DFT results

crystal & symmetry & system & method & remark & result & experiment \\
\hline
TaTiN$_{2}$ & P4/mmm & - & GGA-PBEsol & - & ΔH$_{f}$ -1.57 eV/atom & - \\
beta-Co & - & no spin & RPBE & - & average DOS within approximately ±0.4 eV of the Fermi level 2.100 states/eV per atom & - \\
Ga$_{3}$Sc$_{4}$BN$_{8}$ & Pm & at 1.5 GPa & GGA-PBE & - & lattice constant a 5.891 angstrom; unit-cell edge length b 3.360 angstrom; length of lattice vector c 9.920 angstrom; ρ$_{calc}$ 4.328 g/cm³; mean NN distance 1.897 angstrom; minimum first-shell coordination distance d$_{min}$ of Ga 1.914 angstrom & - \\
Ga$_{2}$InScO$_{6}$ & P3m1 & at 2 GPa & GGA-PBEsol & - & calculated direct band gap 2.032 eV & - \\
B1 PbSe & - & - & GGA-PBEsol & - & Hill shear modulus 30.30 GPa; polycrystalline Young's modulus (Hill) 76.55 GPa; elastic tensor component C$_{11}$ 138.5 GPa; elastic tensor component C$_{12}$ 11.53 GPa; elastic tensor component C$_{44}$ 17.54 GPa & shear modulus 25.4 GPa, Young's modulus 65.2 GPa (300 K, from measured sound speeds, ultrasonic pulse-echo), C11 123.7 GPa (300 K), C12 19 GPa (300 K), C44 15.9 GPa (300 K) \\
WHfN$_{2}$ & P$\bar{6}$m2 & - & LAK & doubtful: it includes the strain energy of another functional's geometry & ΔH$_{f}$ -0.78 eV/atom & - \\
AlGaSc$_{2}$N$_{4}$ & P3m1 & -3% biaxial strain in the (0001) plane & GGA-PBEsol & - & calculated bandgap energy 2.83 eV & - \\
Ge$_{5}$HfN$_{8}$ & I$\bar{4}$ & - & GGA-PBEsol & doubtful & orientationally averaged effective hole mass (harmonic average) 0.939 m₀ & - \\
MoNb$_{2}$S$_{6}$ & - & freestanding sheet & GGA-PBEsol & - & CBM depth below vacuum 5.88 eV & - \\
Ga$_{2}$MnSe$_{4}$ & I$\bar{4}$2m & -1.6% biaxial strain in the (001) plane & GGA-PBE & - & net magnetization 0.00 μB per atom & - \\
CdCaAg$_{4}$La$_{2}$ & P4/mmm & - & WC+SOC & - & average DOS within approximately ±0.2 eV of the Fermi level 0.798 states/eV per atom & - \\
AlGaS$_{3}$ & Cm & - & GGA-PBEsol & - & average distance from the S site to the atoms in its nearest-neighbour shell 2.375 angstrom & - \\
BiSb$_{3}$STe$_{5}$ & R3m & - & PBE+D3(BJ) & - & lattice constant a 4.236 angstrom; length of lattice vector c 58.75 angstrom; ρ$_{calc}$ 6.789 g/cm³; mean NN distance 2.980 angstrom & - \\
TaTiC$_{2}$ & R$\bar{3}$m & +3.6% shear strain between [11-20] and [0001] & GGA-PBEsol & - & average DOS within approximately ±0.2 eV of the Fermi level 0.296 states/eV per atom; average v$_{F}$ 6.718 10⁵ m/s; total energy per atom referenced to zero strain 9.840 meV atom⁻¹; τ$_{shear}$ 8.613 GPa & - \\
FeCrCl$_{3}$Br$_{3}$ & R3 & - & r2SCAN+rVV10 & - & net magnetization 0.25 μB per atom & - \\
InScYN$_{3}$ & P3m1 & - & r²SCAN & - & atomic volume 12.9 Å^3/atom & - \\